Simulation summary

rubidium silver vanadium sulfide (Rb2AgVS4) (Fddd)
functional: r2SCAN+rVV10
cell volume per atom: 27.4 Å^3/atom
observed: volume = 28.16 Å³/atom (diffraction)

MgHg2Te3 (Cc)
functional: G0W0 with spin-orbit coupling
theoretical band-gap energy: 0.97 eV

silver bismuth fluoride (AgBiF4) (P4/mmm)
functional: r2SCAN0
cell volume per atom: 15.0 Å^3/atom

(1 0 3) intermetallic Hf2Au surface (I4/mmm)
functional: r2SCAN meta-GGA
surface energy γ: 1.80 J m⁻²

Na2Nd2PtO6 (C2)
functional: r2SCAN meta-GGA
cell volume per atom: 13.0 Å^3/atom

(2 1 0) SnGeS3 surface (P2_1/c)
functional: r2SCAN+rVV10
surface energy γ: 0.21 J m⁻²

titanium molybdenum carbide (TiMoC2) (P6_3/mmc)
functional: r2SCAN meta-GGA
bulk modulus: 317 GPa

Mg3TeSe2 (Cc)
functional: HSE06 hybrid DFT
cell volume per atom: 28.6 Å^3/atom

potassium mercury oxide (K2HgO2) (I4/mmm)
functional: the study of doping limits (r2SCAN, against HSE06's band edges)
n-type dopability limit below the conduction-band minimum (CBM): -0.56 eV

Ba6ScCrB6O18 (R-3)
functional: HSE06 hybrid DFT
theoretical min. direct gap: 5.41 eV
ρ: 4.92 g/cm3
energy relative to competing phases: -9 meV/atom

CdAg2GeTe4 (I-4)
functional: r2SCAN+rVV10
ρ: 5.96 g/cm3
energy relative to competing phases: 4 meV/atom
cohesive energy per atom: 2.87 eV per atom

(0 1 1) Sr2PO3N surface (Pnma)
functional: r2SCAN meta-GGA
surface energy γ: 1.01 J m⁻²

zinc gallium tin antimonide (ZnGaSnSb3) (Imm2), face: (0 1 0), rich: Sb
functional: r2SCAN+rVV10
surface energy of the most stable (010) termination in the Sb-rich limit: 0.57 J m⁻²
WF of the (010) termination with the lowest surface energy at the Sb-rich chemical potential limit: 4.88 eV

niobium cobalt germanide (Nb2Co3Ge) (P6_3/mmc), (20-23)-oriented surface, spin-paired calculation
functional: DFT (PBEsol)
surface energy γ: 2.70 J m⁻²

rock-salt hafnium nitride (Fm-3m)
functional: r2SCAN meta-GGA
modulus of elasticity in shear: 164 GPa
elastic modulus (E): 413 GPa
observed: shear modulus = 141 GPa (isotropic average), Young's modulus = 464 GPa (NaCl type)

TbTiP (P4/nmm)
functional: a learned potential, on slabs that it relaxed and DFT didn't
⟨γ⟩_Wulff (MLIP-relaxed slabs, not DFT-relaxed): 1.62 J m⁻²
surface area share of the dominant form in the equilibrium morphology (slabs relaxed by ML potential, not DFT): 30 %
Wulff shape flatness (MLIP-relaxed slabs, no DFT relaxation): 1.47
Wulff shape elongation (MLIP-relaxed slabs, no DFT relaxation): 1
Wulff particle sphericity Ψ (surface slabs relaxed by a machine-learning force field, not DFT): 0.93

gallium aluminum bismuth phosphide (Ga3Al8BiP12) (P1)
functional: B3LYP
cell volume per atom: 22.0 Å^3/atom

VCo (Pm-3m)
functional: r2SCAN meta-GGA
modulus of elasticity in shear: 105 GPa
elastic modulus (E): 270 GPa

Zr8Ge7RuO32 (C2)
functional: r2SCAN meta-GGA
cell volume per atom: 10.6 Å^3/atom

(0 1 0) intermetallic Hf2Ni3Cu4 surface (C2/m), spin-paired calculation
functional: r2SCAN meta-GGA
surface energy γ: 2.32 J m⁻²

zinc telluride (ZnTe) (P6_222), interstitial H atom (H(i))
functional: r2SCAN+rVV10, against HSE06's band edges
donor ionization energy ΔED from the conduction band edge: 0.54 eV
EA − EV: 0.90 eV
depth ΔE of the deepest defect level from the closer of Ec and Ev: 0.54 eV

TiSCl (Pmmn)
functional: r2SCAN+rVV10
ρ: 3.22 g/cm3
energy relative to competing phases: 31 meV/atom
cohesive energy per atom: 4.89 eV per atom
density of states at the Fermi energy: 0.34 per eV per atom

C49 TiSi2 (Cmcm)
functional: DFT-LDA
magnetization M: 0.00 μB/atom

scandium molybdenum oxide (Sc2MoO6) (P4_2/mnm)
functional: r2SCAN+rVV10
ρ: 4.49 g/cm3
energy relative to competing phases: 22 meV/atom
cohesive energy per atom: 6.60 eV per atom